First-principles data

niobium dioxide (NbO2), freestanding sheet
functional: DFT (PBE)
computed energy gap: 0.00 eV

monoclinic TeSe (#3)
functional: PBE+D3(BJ)
maximum phonon frequency at Γ (simulation cell): 180.3 cm⁻¹

α-lithium nitride, Li-site Pt (Pt_{Li}) (2-fold site), 1-in-24 doping, with +1% equibiaxial strain parallel to (0001)
functional: DFT (PBE)
total spin magnetic moment of the cell: 1 μB
max. atomic spin moment ms: 0.401 μB

hexagonal niobium diselenide (NbSe2) (#194), freestanding sheet, 2-layer slab
functional: vdW-DF-cx
electron work function: 5.68 eV
observed: NbSe2 (P63/mmc): work function 5.9 eV

zirconium carbosulfide MAX phase
functional: DFT (PBEsol)
near-Fermi-level density of states (DOS, window half-width ≈ 0.4 eV): 0.199 states/eV per atom

orthorhombic Ta2NbCN2 (#38)
functional: PW91
remark: doubtful: the average over energy may be far from the value at the Fermi level itself, and can even change the other way
near-Fermi-level density of states (DOS, window half-width ≈ 0.4 eV): 0.240 states/eV per atom

TlIn (R-3m), (11-20) surface, 5.2 Å film
functional: DFT (PBE)
specific surface energy: 0.34 J/m²

fluorite-type nickel disilicide, Ni-site Co (Co_{Ni}), site fraction 1/8
functional: DFT (PBE)
a-axis length: 5.425 angstrom
mean distance between the dopant and its 8 nearest neighbours: 2.321 angstrom
lattice volume change on a per-atom basis: -1.084 %

monoclinic ordered Ta0.4Nb0.6N(100) surface (#5), 5.2 Å thick film
functional: PET-OMat-S (machine-learned potential)
specific surface energy: 2.76 J/m²

rhombohedral NbSiC2 (#160), Si-site Ga (Ga_{Si}), site fraction 1/7
functional: DFT (PBE)
near-Fermi-level density of states (DOS, window half-width ≈ 0.4 eV): 0.373 states/eV per atom

hexagonal indium bismuthide (InBi) (#194), (10-10) face, 3.6 Å thick film
functional: DFT (PBEsol)
specific surface energy: 0.39 J/m²

Ta2NbWO8 (P-1)
functional: MACE-MPA-0 (machine-learned potential)
remark: doubtful: it relaxed to a cell whose proportions differ from the given one's by over 8%
V/N: 12.3 Å3/atom